First-principles data

TiRh2Al5 (space group Cm) (at the lattice parameters of TiNi2Al5) was studied in HSE12s, where its theoretical band gap Eg equals 0.0 eV.

Within vdW-DF3-opt1, PtPdSi (space group F-43m) (remark: doubtful: it includes the strain energy of another functional's geometry) is found to have an E_f of -0.7 eV atom⁻¹.

Within SevenNet-l3i5 (machine-learned potential), NiCu2In3 (space group P3m1) is found to have an atomic volume of 19 Å^3/atom.

c-zirconium(IV) nitride was studied in LDA, where its atomic volume equals 11 Å^3/atom. In the lab, it shows a volume of 10.94 Å³/atom (diffraction).